First-principles data

| compound | symmetry | system | theory | remark | atomic volume [Å^3/atom] | measured |
|---|---|---|---|---|---|---|
| Pt3 Zr5 | P-4m2, #115 | - | HSE06 | - | 19 | - |
| Mo1 Ni2 Zn1 | P4/mmm, #123 | - | vdW-DF-cx | - | 12 | - |
| Al8 Ni1 Pt3 | Pm-3m, #221 | - | HSE06 | - | 17 | - |
| titanium mononitride | Pm-3m, #221 | - | PBEsol | - | 11 | TiN (Fm-3m): volume = 9.49 Å³/atom (diffraction) |
| AuAlSSe | I212121 | - | HSE06 | - | 22 | - |
| Cd2 Cl2 F4 In1 Tl1 | I4mm, #107 | under 1 GPa pressure | HSE06 | - | 21 | - |
| WC-type molybdenum mononitride | - | - | PET-OMat-S (machine-learned potential) | - | 10 | MoN (P63mc): volume = 10.01 Å³/atom (diffraction) |
| VAgAl2 | P4/mmm | - | r2SCAN | - | 15 | - |
| Ga2 Se1 Si1 | I-42d, #122 | biaxially strained by +0.5% in the (100) plane | LDA | - | 23 | - |
| Ir1 Mn1 Nb1 Ni1 | Pmmm, #47 | - | PBEsol | - | 13 | - |
| F6 Li1 Ru1 | P312, #149 | biaxially strained by +2% in the (11-20) plane | r²SCAN+D3(BJ) | - | 12 | - |
| InGa3PSbAs2 | Pmm2 | - | PET-MAD-S 1.6 (machine-learned potential) | - | 25 | - |
| cadmium(II) oxide | Fm-3m, #225 | - | LDA | - | 13 | volume = 12.94 Å³/atom (diffraction) |
| Ba1 O3 W1 | Pm-3m, #221 | - | PBEsol | - | 13 | - |
| ordered Ga0.75Al0.25P0.25As0.75 | Pmm2, #25 | - | HSE06 | - | 22 | - |
| P1 Se2 Ti1 Zr1 | P2/m, #10 | - | vdW-DF3-opt1 | - | 20 | - |
| YSi2 | P6/mmm | - | vdW-DF-cx | - | 19 | volume = 17.71 Å³/atom (diffraction) |
| ordered Cs1.5Rb0.5CuP | Pm, #6 | - | PET-MAD-S 1.6 (machine-learned potential) | - | 32 | - |
| Al5 Ta1 | P4/mmm, #123 | - | rMS-RPBEl | - | 17 | - |
| LaBiAl2O6 | Imm2 | +3% uniaxial strain along [100] | HSE06 | - | 11 | - |
| F2 Ir2 S1 Se1 | Pm, #6 | - | rVV10 | - | 17 | - |
| NbCr2C2 | R-3m | - | HISS | doubtful: the cell isn't fully relaxed | 10 | - |
| Co1 Mn1 S2 | P-4m2, #115 | - | rVV10 | - | 17 | - |
| Al2 Au1 Ca1 Ga1 | I4mm, #107 | - | HSE06 | - | 20 | - |